DFT results

Nb₃HfCN₂ [C2], antimony replacing niobium (site 3 of 3), substitution level 1/15 / r2SCAN+SOC / mean density of states in a window of roughly ±0.4 eV centred on E_F 0.374 states/eV per atom
AlIn₃N₃P [P3m1], oxygen replacing nitrogen (next to 1 Al), substitution level 1/12 / HISS / mean density of states in a window of roughly ±0.4 eV centred on E_F 0.048 states/eV per atom
Zr2Ti5NiSi8 [Pm] / HSE06 hybrid DFT / mean density of states in a window of roughly ±0.4 eV centred on E_F 0.375 states/eV per atom
Sn₂NiAuPd [P3m1], (112̄0) surface, 4.4 Å thick film / DFT (PBEsol) (remark: doubtful) / mean density of states in a window of roughly ±0.2 eV centred on E_F 0.589 states/eV per atom
Cd2HgZnTe4 [P-42m], Sb substituting for Hg, 1 in 4 / r2SCAN meta-GGA / theoretical maximum gap around the Fermi energy 0.964 eV / theoretical gap between the highest occupied and lowest unoccupied levels 0.000 eV
SrLaPt2P2 [P-3m1] / MACE-MPA-0 (machine-learned potential) / mean atomic volume 21.7 Å³ per atom
In₂PAs [P3m1], neutral arsenic monovacancy, 36 atoms per supercell / r2SCAN meta-GGA / mean outward relaxation of the nearest neighbours around the defect -0.209 Å / largest displacement of a host atom 0.449 Å
PtFeRuV [Pmmm], neutral antisite vanadium on the iron sublattice, 32-atom supercell, elemental reference states / r2SCAN+rVV10 (remark: doubtful: it includes the strain energy of another functional's geometry) / defect formation enthalpy ΔH_f -0.64 eV
GaNbTiC [P6₃mc], neutral gallium monovacancy, 32-atom supercell, elemental reference states / vdW-DF2 (remark: doubtful: it includes the strain energy of another functional's geometry) / defect formation enthalpy ΔH_f 2.02 eV
CaIn2SnTe4 [P2/m], neutral Sn interstitial, 32-atom cell / DFT (PBEsol) / mean density of states in a window of roughly ±0.4 eV centred on E_F 0.377 states/eV per atom
Cs₂Sb [Pnma] / r2SCAN+D3(BJ)-ATM / mean atomic volume 48.1 Å³ per atom [experiment: volume = 46.27 Å³/atom (diffraction)]
Fe3Si4 [C2/m], (001) surface, 8.9 Å film / r2SCAN meta-GGA (remark: doubtful) / electron work function 4.36 eV
In₇N₃P₃As [Cm], silicon replacing phosphorus (site 1 of 3), substitution level 1/6 / PET-OMAD-S (machine-learned potential) / ΔE_sub 1.56 eV
GaCuPd [I4mm], (100) surface, 7.7 Å thick film / BEEF-vdW / electron work function 4.65 eV
Nb5S2 [I4/mmm], (110) surface, 11.8 Å film / r2SCAN meta-GGA / electron work function 4.12 eV
Cu8In6Sn6Bi3Sb [Pm] / r2SCAN meta-GGA / mean atomic volume 22.5 Å³ per atom